Co4MnTa (F-43m), (311)-oriented surface by r2SCAN meta-GGA -> surface energy 2.67 J/m²
GaLu6Ni2 (Immm) by r2SCAN meta-GGA -> volume 22.4 Å³ per atom
As2Se5 (P21/c) by diffusion Monte Carlo on cohesion (with LDA's fixed nodes) -> cohesive energy by diffusion Monte Carlo 2.61 eV per atom
TiAl3-type Ga3Ta by r2SCAN meta-GGA -> volume 15.6 Å³ per atom [experimental value: volume = 16.05 Å³/atom (diffraction)]
FeGe4Sm2 (Amm2) by r2SCAN meta-GGA -> shear modulus 50 GPa, Young's modulus 124 GPa
O7Si2SrZr (P21/c) by r2SCAN meta-GGA -> volume 13.4 Å³ per atom [experimental value: volume = 13.28 Å³/atom (295 K, diffraction)]
pyrite-type Se2Zn (Pa-3) by HSE06 hybrid DFT -> calculated least direct gap 2.00 eV
Cs2F5V (P4/mmm) by r2SCAN+U -> shear modulus 15 GPa, Young's modulus 37 GPa
RbScO2 (R-3m) by r2SCAN meta-GGA -> formation energy -2.94 eV per atom
ZrNiZn4 (Pmma), (212) surface, no spin by r2SCAN meta-GGA -> surface energy 1.68 J/m²
alpha-Li2O by r2SCAN+rVV10 -> density 2.09 g/cm³, energy above competing phases -735 meV/atom, cohesive energy 4.04 eV/atom [experimental value: density = 2.01 g/cm³ (fluorite, X-ray), cohesive energy = 3.99 eV per atom (atomization enthalpy at 298 K, from measured heats, thermochemical cycle)]
chalcopyrite BeP2Sn by r2SCAN+rVV10 -> shear modulus 55 GPa, Young's modulus 135 GPa
Ti2V2Co (I4/mmm) by r2SCAN meta-GGA (remark: the magnetic order is undecided) -> net magnetic moment 0.00 μB per atom
Pb2PtO4 (Pbam), (210) surface by r2SCAN+rVV10 -> surface energy 0.65 J/m²
CaMg2Sb2 (P-3m1) by r2SCAN meta-GGA -> calculated band gap 1.19 eV
Bi2ClLaO4 (P4/mmm), (001)-oriented surface by r2SCAN meta-GGA (remark: may be polar) -> surface energy 0.98 J/m²
rhombohedral Bi2Te3 (R-3m), no spin by r2SCAN+rVV10 -> volume 35.1 Å³ per atom [experimental value: Bi2Te3 (R-3m): volume = 33.87 Å³/atom (diffraction)]
Mg2Te3O8 (C2/c) by r2SCAN meta-GGA -> net magnetic moment 0.00 μB per atom
BiClO2Zn (P21/m) by HSE06 hybrid DFT -> calculated least direct gap 5.01 eV, calculated band gap with spin-orbit coupling 4.25 eV
S2SeTa2 (P21/m) by r2SCAN meta-GGA -> formation energy -1.07 eV per atom
Cu2Sb-type Mn2Sb by r2SCAN meta-GGA -> calculated band gap 0.00 eV
HfW7 (Im-3m) by PBEsol+DMFT at 600 K with a fixed double counting, paramagnetic -> paramagnet's gap by DMFT 0.0 eV, mass enhancement by DMFT 1.06, electronic heat capacity coefficient γ by DMFT, per formula unit 6.9 mJ/(mol K²), instantaneous local moment by DMFT 1.708 μB, lasting local moment by DMFT 0.04 μB
Cu2SSe3SiZn (P1) by r2SCAN meta-GGA -> shear modulus 33 GPa, Young's modulus 87 GPa
orthorhombic S2Si, (130)-oriented surface by r2SCAN+rVV10 -> surface energy 0.13 J/m²
Co3Mn (Fm-3m), double counting: fixed, bands: pbesol, kelvin: 600 by PBEsol+DMFT at 600 K with a fixed double counting -> magnetic ions' share of the states at the poorer edge of the gap by DMFT, taken as 0 if there is no gap or a wide band sets it 0.00 %, mean lasting moment of the Mn atoms by DMFT 3.21 μB
TiTaMo (C2/m) by r2SCAN meta-GGA -> calculated band gap 0.00 eV
OY3 (R-3c) by r2SCAN meta-GGA -> bulk modulus 71 GPa
I2Se (P42/mnm), (110)-oriented surface by r2SCAN+rVV10 -> surface energy 0.10 J/m²
GeLa3 (P42/n), (110)-oriented surface by DFT (PBEsol) -> surface energy 0.87 J/m²
LiGaO2 (Pna21) by GW (G0W0 from r2SCAN) -> calculated band gap 6.20 eV [experimental value: band gap = 5.6 eV (orthorhombic)]
BaF6Si (R-3m) by r2SCAN meta-GGA -> formation energy -3.84 eV per atom [experimental value: formation enthalpy = -2952 kJ/mol (standard-value table reproduced from Lange's Handbook)]
NiOTi3 (Cmcm) by DFT (PBEsol) -> bulk modulus 190 GPa